Calculated properties

Ni4 Sb3 Sn1 Sr2 in P-4m2, neutral Sn on the Ni site (site 1 of 3), supercell of 30 atoms
functional: vdW-DF-cx
density of states N(E) averaged over approximately EF ± 0.4 eV: 0.533 states/eV per atom

P1 Pt3 Sr1 in Pm, neutral P monovacancy, supercell of 30 atoms
functional: v2-sregTM
density of states N(E) averaged over approximately EF ± 0.4 eV: 0.378 states/eV per atom

TaCoSi in Pnma, Hf substituting for Ta, 1 in 8
functional: LDA
density of states N(E) averaged over approximately EF ± 0.4 eV: 0.508 states/eV per atom

Zr2Ni2Sn in P42/mnm
functional: vdW-DF3-opt1
density of states N(E) averaged over approximately EF ± 0.4 eV: 0.581 states/eV per atom

Y3Zn4Al7 in C2/m, Mg substituting for Zn (9-fold site), 1 in 12
functional: r2SCAN
density of states N(E) averaged over approximately EF ± 0.4 eV: 0.337 states/eV per atom

O5 Ti4 in I4/m, C at the O position (5-fold site), 20% C-doped
functional: WC
density of states N(E) averaged over approximately EF ± 0.4 eV: 0.347 states/eV per atom

Zr2TaWC4 in P2/m, neutral Ta-on-W antisite, 32-atom cell
functional: TASK
density of states N(E) averaged over approximately EF ± 0.4 eV: 0.261 states/eV per atom

Mo12PtSi3 in Pmmm, neutral C interstitial, 32-atom cell
functional: PBEsol
density of states N(E) averaged over approximately EF ± 0.4 eV: 0.511 states/eV per atom

Ge3 Rh6 Si1 Sr1 in P-6m2, neutral Rh monovacancy (5-fold site), supercell of 33 atoms
functional: HSE06
density of states N(E) averaged over approximately EF ± 0.4 eV: 0.275 states/eV per atom

Au8 Hf3 In4 Zr5 in Amm2
functional: r2SCAN+rVV10
density of states N(E) averaged over approximately EF ± 0.4 eV: 0.527 states/eV per atom
Hf2Au2In–Zr2Au2In mixing energy (P42/mnm endmembers as reference): 1.163 meV atom⁻¹

Ni3 Pt1 Si2 in P4mm, neutral Ni monovacancy (13-fold site), supercell of 24 atoms
functional: PBEsol
density of states N(E) averaged over approximately EF ± 0.4 eV: 0.272 states/eV per atom

In1 Ni4 Y1 in F-43m, neutral Ni monovacancy, supercell of 24 atoms
functional: r2SCAN
density of states N(E) averaged over approximately EF ± 0.4 eV: 0.778 states/eV per atom

tungsten diarsenide in C2/m, Sb at the As position (8-fold site), 1/24 substitution
functional: PBEsol
density of states N(E) averaged over approximately EF ± 0.4 eV: 0.401 states/eV per atom

D03 triiron silicide
functional: vdW-DF2
density of states N(E) averaged over approximately EF ± 0.4 eV: 0.983 states/eV per atom
spin polarisation near the Fermi level: 9.06 %
highest spin moment of any atom: 2.475 μB
observed: ordered moment = 1.35 μB (DO3 ordered, for Fe, polarized neutron diffraction)

As2 P1 Te3 Y6 in P-1, neutral Y monovacancy (next to 2 As, 1 P and 3 Te), supercell of 36 atoms
functional: HISS
density of states N(E) averaged over approximately EF ± 0.4 eV: 0.271 states/eV per atom

Ge1 Nb1 Ni1 in Pnma
functional: HSE03
density of states N(E) averaged over approximately EF ± 0.4 eV: 0.457 states/eV per atom